{"formula": "InGaSe2 (indium gallium selenide)", "sg": "P4/mmm, tetragonal", "xc": "DFT (PBEsol)", "remark": "without LO-TO splitting", "top zone-centre optical mode [cm^-1]": 161}
{"formula": "Hf2SeS", "sg": "Imm2", "xc": "PET-MAD-S 1.6 (machine-learned potential)", "remark": "without LO-TO splitting", "top zone-centre optical mode [cm^-1]": 296}
{"formula": "hexagonal close-packed Y", "xc": "CHGNet 0.3.0 (machine-learned potential)", "remark": "without LO-TO splitting", "top zone-centre optical mode [cm^-1]": 111}
{"formula": "wurtzite CdTe", "sg": "P63mc", "measured": "CdTe (F-43m): highest zone-centre phonon = 141 cm⁻¹ (Raman scattering)", "xc": "DFT (PBEsol)", "remark": "without LO-TO splitting", "top zone-centre optical mode [cm^-1]": 145}
{"formula": "beta-MoSi2", "sg": "P6222", "case": "+1% biaxial strain in the (0001) plane", "measured": "unstrained MoSi2 (I4/mmm): highest zone-centre phonon = 440 cm⁻¹ (Raman scattering)", "xc": "r2SCAN meta-GGA", "remark": "without LO-TO splitting", "top zone-centre optical mode [cm^-1]": 418}
{"formula": "2H-SiGe", "case": "uniaxial strain ∥ [11-20]: -3%", "measured": "Si0.5Ge0.5 (diamond-type random alloy, Fd-3m): highest zone-centre phonon = 490 cm⁻¹ (film, 300 K, Raman scattering)", "xc": "DFT (PBE)", "remark": "without LO-TO splitting", "top zone-centre optical mode [cm^-1]": 408}
{"formula": "BaPbZr2O6", "sg": "Amm2", "xc": "DFT (PBEsol)", "remark": "without LO-TO splitting", "top zone-centre optical mode [cm^-1]": 720}
{"formula": "Al4P3As", "sg": "Amm2, orthorhombic", "xc": "DFT (PBE)", "remark": "without LO-TO splitting", "top zone-centre optical mode [cm^-1]": 418}
{"formula": "Be4Se3S", "sg": "P-43m, cubic", "case": "under biaxial strain of -1% in the (111) plane", "xc": "DFT (PBE)", "remark": "without LO-TO splitting", "top zone-centre optical mode [cm^-1]": 622}
{"formula": "fluorite-type CoSi2", "case": "uniaxial strain ∥ [111]: +1%", "xc": "DFT (PBE)", "remark": "without LO-TO splitting", "top zone-centre optical mode [cm^-1]": 331}
{"formula": "Bi2SSeTe", "sg": "R3m", "xc": "PET-MAD-S 1.6+D3(BJ) (machine-learned potential)", "remark": "without LO-TO splitting", "top zone-centre optical mode [cm^-1]": 201}
{"formula": "MgZnSe2 (magnesium zinc selenide)", "sg": "P3m1, trigonal", "case": "[11-20] axis strained by +2.25%, remaining dimensions unchanged", "xc": "DFT (PBE)", "remark": "without LO-TO splitting", "top zone-centre optical mode [cm^-1]": 274}
{"formula": "YAlN2 (yttrium aluminum nitride)", "sg": "P3m1, trigonal", "xc": "DFT (PBEsol)", "remark": "without LO-TO splitting", "top zone-centre optical mode [cm^-1]": 705}
{"formula": "Sr2ZrLaO6", "sg": "Fm-3m", "xc": "MACE-MPA-0 (machine-learned potential)", "remark": "without LO-TO splitting", "top zone-centre optical mode [cm^-1]": 729}
{"formula": "Ni2V2N (nickel vanadium nitride)", "sg": "P4/mmm, tetragonal", "xc": "DFT (PBEsol)", "remark": "without LO-TO splitting", "top zone-centre optical mode [cm^-1]": 707}
{"formula": "rutile MnF2", "case": "under biaxial strain of +1.2% in the (001) plane", "measured": "unstrained MnF2 (rutile, antiferromagnetic, P42/mnm): highest zone-centre phonon = 480.5 cm⁻¹ (5 K, Raman scattering)", "xc": "MACE-MPA-0 (machine-learned potential)", "remark": "not the ground state; without LO-TO splitting", "top zone-centre optical mode [cm^-1]": 355}
{"formula": "GeSb2Se2Te2", "sg": "I-4m2, tetragonal", "xc": "SevenNet-l3i5 (machine-learned potential)", "remark": "without LO-TO splitting", "top zone-centre optical mode [cm^-1]": 149}
{"formula": "TiMoN2", "sg": "P4/mmm", "xc": "MACE-MPA-0 (machine-learned potential)", "remark": "without LO-TO splitting", "top zone-centre optical mode [cm^-1]": 424}
{"formula": "Zr3Si3N8", "sg": "P-6, hexagonal", "case": "fixed Ge3Si3N8 cell", "xc": "DFT (PBEsol)", "remark": "without LO-TO splitting", "top zone-centre optical mode [cm^-1]": 1057}
{"formula": "SnC", "sg": "P63mc", "xc": "PET-OMAD-S (machine-learned potential)", "remark": "without LO-TO splitting", "top zone-centre optical mode [cm^-1]": 644}
{"formula": "SnC2O6", "sg": "C222, orthorhombic", "xc": "RPBE", "remark": "without LO-TO splitting", "top zone-centre optical mode [cm^-1]": 1102}
{"formula": "Si5C3", "sg": "P-43m, cubic", "xc": "PET-MAD-S 1.6 (machine-learned potential)", "remark": "without LO-TO splitting", "top zone-centre optical mode [cm^-1]": 708}
{"formula": "H2CdO2", "sg": "P-3m1, trigonal", "measured": "highest zone-centre phonon = 3607 cm⁻¹ (powder, infrared absorption)", "xc": "r2SCAN+D3(BJ)-ATM", "remark": "without LO-TO splitting", "top zone-centre optical mode [cm^-1]": 3779}
{"formula": "CoNiGeSi", "sg": "Pmm2, orthorhombic", "xc": "SevenNet-l3i5 (machine-learned potential)", "remark": "without LO-TO splitting", "top zone-centre optical mode [cm^-1]": 404}